First-principles data

r2SCAN gives La2ZrTiSi2 in P-4m2 a DOS near E_F (about ±0.4 eV) of 1.111 states/eV per atom and a ΔH_mix relative to LaZrSi (P4/nmm) and LaTiSi (P4/nmm) of 6.151 meV per atom.

PBEsol+DMFT predicts that TaPd2Zn in P4/mmm has a largest local d moment surviving at long times in the paramagnet of 0.000 Bohr magnetons, a maximum short-time (τ = 0) d-shell moment of 0.680 Bohr magnetons and an effective mass enhancement of 1.010.

HSE06 gives neutral copper at an interstitial site in Cs2TaOCl5 in I4mm (36-atom supercell, referenced to the pure elements) (remark: doubtful: it includes the strain energy of another functional's geometry) a formation enthalpy of 2.0 eV.

PBEsol predicts that a (010)-oriented CaAs2 surface in Pnma (9.4 Å thin film) has a surface formation energy of 0.6 J/m2.

r²SCAN+rVV10 predicts that a (100)-oriented Mg2Rh2Al surface in P4/mbm (12.6 Å thin film) has a DOS near E_F (about ±0.2 eV) of 0.392 states/eV per atom.

WC predicts that a (10-10) film of Zr3C2N (about 8 Å thick ({211} on the underlying cubic axes)) has a DOS near E_F (about ±0.2 eV) of 0.598 states/eV per atom.

r2SCAN predicts that Na6OTe2 in P-3m1 has a calculated E_g^dir of 2.060 eV.

r2SCAN gives Ta substituting for Zn in Cu2ZnGeTe4 in I-4 (1 in 4) an a-axis length of 6.056 angstrom, a c-axis length of 12.08 angstrom, a mean dopant-site bond length (CN = 4) of 2.647 angstrom and a ΔV/V (per-atom volumes) of 1.805 %.

LAK gives AgBGeO4 in I-4 a m_e* of 0.41 m_0.

HSE06+D3(BJ) gives Ta4MoSSe9 in Cm a DOS near E_F (about ±0.4 eV) of 0.435 states/eV per atom.

PBEsol predicts that PbAgBi in Cmc21 has a DOS near E_F (about ±0.4 eV) of 0.354 states/eV per atom.

LDA predicts that a 2D sheet of GeSSe in Pmm2 (3 monolayers) has a DOS near E_F (about ±0.2 eV) of 0.123 states/eV per atom.

r²SCAN+SOC gives a (11-20)-oriented CuGeAsS surface in R3m (5.7 Å thin film) a calculated E_g of 0.0 eV.

In the lab, bulk Hf3N4 (I-43d) shows a band gap of 2.05 eV (soft X-ray absorption and emission spectroscopy). HSE12 predicts that the (11-20) surface of Hf3N4 in R-3m (5.1 Å film) has a calculated E_g^dir of 1.742 eV.

PBEsol predicts that a (100)-oriented Sr2MgRhO6 surface in I4/m (5.5 Å thin film) (remark: not the ground state) has a surface formation energy of 1.2 J/m2.

HSE06 predicts that Fe2Al3Si in Fd-3m has a formation energy from the elements of 0.0 eV atom⁻¹.

LDA predicts that the neutral antimony vacancy in SbP (antimony phosphide) in R3m (32-atom host supercell, Sb-rich regime) (remark: doubtful: it includes the strain energy of another functional's geometry) has a formation enthalpy of 2.2 eV.

r2SCAN gives substitutional calcium on the palladium site (site 3 of 3) in vysotskite (palladium sulfide) (sublattice concentration 1/16) an a-axis length of 6.529 angstrom, a c-axis length of 6.707 angstrom, a mean dopant-site bond length (CN = 4) of 2.675 angstrom and a ΔV/V (per-atom volumes) of 2.783 %.

HSE06 predicts that the neutral nitrogen vacancy (site 1 of 5) in Sc3In3Ga2N8 in C2/m (supercell size: 48 atoms) has a calculated largest energy gap near the Fermi level of 1.690 eV and a calculated HOMO-LUMO energy gap ΔE_HL of 0.000 eV.

r2SCAN predicts that the (100) surface of Ti2TaNi2Al5 in P4/mbm (12.9 Å film) has a DOS near E_F (about ±0.2 eV) of 0.500 states/eV per atom.

HSE06 predicts that a (100)-oriented FeCoNi3 surface in I4mm (6.1 Å thin film) has a calculated E_g of 0.0 eV.

LDA predicts that a (001)-oriented TiMnO4 surface in P2/c (4.9 Å thin film) (remark: not the ground state; doubtful: it includes the strain energy of another functional's geometry) has a surface formation energy of 1.5 J/m2.

PET-OMat-S (machine-learned potential) gives Hf2CoSi2 in C2/m a shear modulus (VRH average) of 98.56 GPa, a Young's modulus (Voigt–Reuss–Hill average) of 247.0 GPa, a ν_H of 0.253, a polycrystalline P-wave velocity of 5.442 km/s, a S-wave velocity of the polycrystalline material of 3.128 km/s and an elastic Debye temperature θ_D of 414.3 K.

r2SCAN gives a neutral niobium-on-magnesium antisite defect in MgNb2Ir3 in P4/mmm (supercell size: 24 atoms) a DOS near E_F (about ±0.4 eV) of 0.672 states/eV per atom.

vdW-DF gives Fe2Pt2Pd5 in C2/m a DOS near E_F (about ±0.2 eV) of 0.847 states/eV per atom, an electron spin polarization in an energy window around E_F of -23.92 % and a maximum local spin moment of 3.116 Bohr magnetons.

PET-OMAD-S (machine-learned potential) predicts that V2MoSe6 in C2/m (remark: doubtful: it includes the strain energy of another functional's geometry) has a formation energy from the elements of -0.7 eV atom⁻¹.

AM05 predicts that Ir2P3N in P21 has a directional harmonic mean hole mass ⟨1/m_h*⟩⁻¹ of 0.301 m_0.

HLE17 gives a (110)-oriented BaSrPt surface in F-43m (21.0 Å thin film) a workfunction of 2.5 eV.

LDA predicts that a 2D sheet of α-zirconium diiodide (4 monolayers) (remark: doubtful: the gap is so narrow that the bands may be inverted) has a m_e* of 0.61 m_0.

OFR2 gives the neutral iron vacancy in WFe4Zn in F-43m (24-atom supercell, referenced to the pure elements) (remark: doubtful: it includes the strain energy of another functional's geometry) a formation enthalpy of 2.0 eV.

r2SCAN gives a (100)-oriented TiTa surface in Cmmm (4.6 Å thin film) a calculated E_g of 0.0 eV.

PBEsol predicts that substitutional iodine on the tellurium site in Y2Se2Te in Immm (sublattice concentration 1/7) has an energy of substitution of -0.1 eV.